1. HfTiGa4Al6 (I-42m): PET-MAD-S 1.6 (machine-learned potential) volume 17.1 Å³/atom
2. ordered LiBr$_{0.5}$I$_{0.5}$ (P4/mmm): PBEsol+D3 bulk modulus 30 GPa
3. NiAgCu5 (R3m): DFT (LDA) (remark: doubtful: it includes the strain energy of another functional's geometry) formation energy 0.12 eV/atom
4. B$_{3}$Ni$_{4}$ (Pnma), at 9 gigapascals: DFT-PBEsol density of states within about 0.4 eV of the Fermi level 0.332 states/eV per atom
5. O$_{6}$PtSbTl (P312): DFT-r2SCAN formation energy -1.09 eV/atom
6. AlFe$_{3}$N$_{4}$ (R3m), under biaxial strain of -1.2% in the (0001) plane: DFT-PBEsol density of states within about 0.2 eV of the Fermi level 0.674 states/eV per atom, largest spin moment on one atom 0.000 μB, energy relative to the unstrained cell 2.514 meV/atom, mean in-plane stress, positive in tension -3.666 GPa
7. TaNb3W2Mo6 (Immm): DFT-r2SCAN longest distance from Nb to its first shell of neighbours 2.797 Å
8. AlC$_{2}$Cr$_{2}$Hf (P6$_{3}$/mmc): r²SCAN+rVV10 volume 12.2 Å³/atom
9. Fr2AgCl6 (Fm-3m), at 4.5 GPa: DFT-PBEsol volume 24.5 Å³/atom
10. Ba2CaWO6 (Fm-3m): DFT-PBEsol density 6.743 g/cm³, mean distance to the nearest neighbour 2.167 Å, lattice constant a 8.367 Å, mean distance from the Ca site to its 6 nearest neighbours 2.257 Å; vs observed: a = 8.388 Å
11. CdZn7O8 (P3m1), -1% biaxial strain in the (11-20) plane: SOGGA (remark: doubtful: the gap is so narrow that the bands may be crossed or inverted) calculated smallest direct gap 0.142 eV
12. BaO$_{8}$P$_{2}$Se (C2/m), -4.5% equibiaxial strain in (001), other strain components zero: DFT-r2SCAN calculated smallest direct gap 3.356 eV
13. AgNi$_{3}$Sn$_{3}$ (Cm): MACE-MPA-0 (machine-learned potential) lowest optical phonon at the zone centre (negative if imaginary) 65.41 cm⁻¹
14. IrPt2PdSi4 (Pm), +2% biaxial strain in the (010) plane, other dimensions held: DFT-r2SCAN density of states within about 0.2 eV of the Fermi level 0.226 states/eV per atom, energy relative to the unstrained cell 15.67 meV/atom, mean in-plane stress, positive in tension 7.949 GPa
15. alpha-tin selenide (Pnma): rev-vdW-DF2 volume 27.4 Å³/atom; vs observed: SnSe (Fm-3m): volume = 27.27 Å³/atom (diffraction)
16. Br$_{6}$HfV (P-31m), up-up-down spin configuration: HSE06+D3(BJ) net magnetic moment 0.12 μB/atom
17. rock-salt TlCl (Fm-3m), -2% biaxial strain in the (110) plane: AM05 volume 32.6 Å³/atom; vs observed: unstrained TlCl (Pm-3m): volume = 29.68 Å³/atom (diffraction)
18. MnS$_{4}$Y$_{2}$ (Cmc2$_{1}$), spins antiparallel between neighbouring (001) planes: TM net magnetic moment 0.00 μB/atom
19. GeSeSnTe$_{3}$ (Cmc2$_{1}$): DFT (LDA) calculated band gap 0.00 eV
20. Ag$_{2}$HfO$_{6}$S (Fm-3m): DFT-r2SCAN volume 10.4 Å³/atom
21. Ba$_{3}$GaIn$_{2}$Mg$_{3}$ (P-62m), under biaxial strain of +1% in the (11-20) plane: DFT-r2SCAN density of states within about 0.2 eV of the Fermi level 0.861 states/eV per atom, energy relative to the unstrained cell 0.752 meV/atom, mean in-plane stress, positive in tension 0.423 GPa
22. C$_{4}$SiTa$_{2}$Ti (R3m): DFT-PBEsol volume 10.1 Å³/atom
23. D022 Pt$_{3}$V (I4/mmm), under biaxial strain of +2.4% in the (001) plane: DFT-PBEsol lattice constant a 3.931 Å, lattice constant c 7.596 Å, density 18.00 g/cm³, mean distance to the nearest neighbour 2.733 Å, shortest distance from Pt to its first shell of neighbours 2.733 Å, longest distance from Pt to its first shell of neighbours 2.780 Å; vs observed: unstrained Pt3V (I4/mmm): a = 3.839, c = 7.796 Å (diffraction)
24. Cl$_{4}$KOOs (C2/m): rev-vdW-DF2 calculated band gap 0.00 eV
25. Bi4Se3Te3 (R3m): MACE-MPA-0+D3(BJ) (machine-learned potential) volume 31.2 Å³/atom
26. Ag$_{2}$SeSnTe$_{3}$Zn (Cm): DFT-HSE06 calculated band gap 0.35 eV
27. Br$_{4}$I$_{2}$K$_{2}$Ti (C2/m): DFT-HSE06 calculated smallest direct gap 2.473 eV, median energy of the optical transitions 7.191 eV
28. CO2-III (Cmce), +2.4% uniaxial strain along [100]: GLLB-SC calculated smallest direct gap 11.64 eV
29. Cu$_{7}$LiO$_{4}$ (C2/m): AM05 hole mass (harmonic mean over directions) 0.473 m_e
30. BeMgMn$_{2}$Te$_{4}$ (Cm), uniaxial [010] strain of +4.5%: SevenNet-l3i5 (machine-learned potential) (remark: doubtful) energy relative to the unstrained cell 6.643 meV/atom, uniaxial stress, positive in tension 1.556 GPa
31. La2OsIrSi4 (Amm2): DFT-r2SCAN density of states within about 0.2 eV of the Fermi level 0.402 states/eV per atom
32. Tl2NbO3F (I4mm): LAK volume 17.6 Å³/atom